Computed values

zinc-blende InP in F-43m, -1% biaxial strain in the (001) plane by LDA (remark: without LO-TO splitting) -> highest optical phonon frequency at Γ 313 cm^-1; vs experiment: unstrained InP (zincblende, F-43m): highest zone-centre phonon = 308.2 cm⁻¹ (4.2 K, quoted from earlier work)
rhombohedral KNbO3 in R3m by PET-MAD-S 1.6 (machine-learned potential) -> lowest zone-center optical phonon frequency (negative if imaginary) 186.8 cm^-1
cubic Sn in No. 227, at p = 8 GPa by GGA-PBEsol -> lattice parameter along the a axis 6.233 Å, mass density 6.513 g cm⁻³, ⟨d_NN⟩ 2.699 Å; vs experiment: Sn (gray, Fd-3m) at ambient pressure: a = 6.489 Å (298 K); Sn (grey (diamond structure), Fd-3m) at ambient pressure: density = 5.7 g/cm³
orthorhombic GaIn₃PSb₃ in No. 25, +1.2% strain applied along the [001] axis by GGA-PBE -> first-shell In bond distance (max.) 2.841 Å, mean transverse normal strain -0.397 %